Simulation summary

[SevenNet-0 (machine-learned potential)] Li2TlAsSeS3 [Cm] (remark: doubtful: it relaxed to a cell whose proportions differ from the given one's by over 8%): incompressibility = 22 GPa
[PBEsol] Ir5In3 [Cmmm]: incompressibility = 233 GPa
[r2SCAN] CoPtAl2 [P21]: incompressibility = 176 GPa
[PBEsol] Sn2GeTe2Se2 [C2/m]: incompressibility = 49 GPa
[rVV10] PbZnSeTe [P3m1]: incompressibility = 26 GPa
[vdW-DF2] AgZnCdGaTe4 [Pm]: incompressibility = 29 GPa
[MACE-MPA-0 (machine-learned potential)] KCdSbCl6 [P312]: incompressibility = 13 GPa
[PBE0] HfTiO4 [I41md]: incompressibility = 230 GPa; vs measured: HfTiO4 (columbite-type (alpha-PbO2), disordered cations, Pbcn): bulk modulus = 147 GPa (ceramic, 300 K, high-pressure x-ray diffraction)
[MACE-MPA-0 (machine-learned potential)] CrRh5 [P-62m]: incompressibility = 259 GPa
[PET-OMAD-S (machine-learned potential)] W2S5O [C2/m] (remark: doubtful: it relaxed to a cell whose proportions differ from the given one's by over 8%): incompressibility = 33 GPa
[MACE-MPA-0 (machine-learned potential)] AgAsO2 [C2]: incompressibility = 18 GPa
[EAM (force field)] FePd3Ag [C2/m]: incompressibility = 161 GPa
[MACE-MPA-0 (machine-learned potential)] Ir3Co11 [P-6m2]: incompressibility = 241 GPa
[MACE-MPA-0 (machine-learned potential)] Sr5Si4 [C2/m]: incompressibility = 38 GPa
[PBEsol] Ca2Pd6Si [R-3m]: incompressibility = 123 GPa
[PET-OMat-S (machine-learned potential)] MoCoSi [Pnma]: incompressibility = 232 GPa
[PBEsol] PtPd5Cu6 [Cmmm]: incompressibility = 192 GPa
[PBEsol] Sr4CaAl9 [R-3m]: incompressibility = 47 GPa
[PBEsol] SrCuO2 [Cmmm]: incompressibility = 123 GPa
[PBEsol] ZrAgAl [P-62m]: incompressibility = 124 GPa
[PBEsol] RbKCdO2 [I4mm]: incompressibility = 30 GPa
[PET-OMat-S (machine-learned potential)] MgIrRhAl [F-43m]: incompressibility = 171 GPa
[PET-OMAD-S (machine-learned potential)] Sc2Hf3N4 [P-3m1]: incompressibility = 195 GPa
[PBEsol] Nb2Si3C5 [P3m1]: incompressibility = 205 GPa
[PBEsol] Sn2Si4CGe5 [R3]: incompressibility = 76 GPa
[PBEsol] Sr2TiRuO6 [Fm-3m]: incompressibility = 190 GPa
[SevenNet-l3i5 (machine-learned potential)] V2CoNi5 [I4/mmm]: incompressibility = 231 GPa
[SevenNet-0 (machine-learned potential)] CdHg2Zn2Te5 [R3m]: incompressibility = 36 GPa
[MACE-MPA-0 (machine-learned potential)] Ta2WMoC4 [P3m1]: incompressibility = 369 GPa
[r2SCAN] Zr6RuSe2 [P-62m]: incompressibility = 126 GPa
[PET-MAD-S 1.6 (machine-learned potential)] Y3Cu2Pd2Ga4 [Cm]: incompressibility = 94 GPa
[MACE-MPA-0 (machine-learned potential)] Zr3TiAs4 [P3m1]: incompressibility = 115 GPa